Computed values

PBEsol run on Na2O6Pt in R-3, at 6 GPa (remark: doubtful) finished: average electron effective mass = 1.40 m₀
PBE run on GeO4Si in P6_3 finished: mean atomic volume = 17.0 Å³/atom
r2SCAN run on zinc germanium nitride in Ima2 finished: mean atomic volume = 13.4 Å³/atom [lab value: ZnGeN2 (Pna21): volume 11.40 Å³/atom (diffraction)]
PBE+D3(BJ) run on tantalum diselenide in P6_3/mmc finished: DOS near EF (about ±0.2 eV) = 0.813 states/eV per atom
PET-OMat-S (machine-learned potential) run on Al5Cu in Pmmn finished: heat of formation = 0.00 eV atom⁻¹
r2SCAN run on LiMnSiO4 in P212121 finished: magnetization M = 0.57 Bohr magnetons per atom
PBE run on AlGaInP3 in Imm2, +1.5% isotropic strain within the (001) plane finished: a = 4.050 Å, b-axis length = 4.056 Å, c = 16.75 Å, ρ = 3.674 g cm⁻³, mean nearest-neighbor separation = 2.435 Å, shortest Al–neighbor distance in the first coordination shell = 2.405 Å
PBE run on AgBa2Sb in Fm-3m, +3.38% shear deformation between [110] and [001] (remark: without LO-TO splitting) finished: highest-frequency Γ mode without LO–TO splitting = 94 cm⁻¹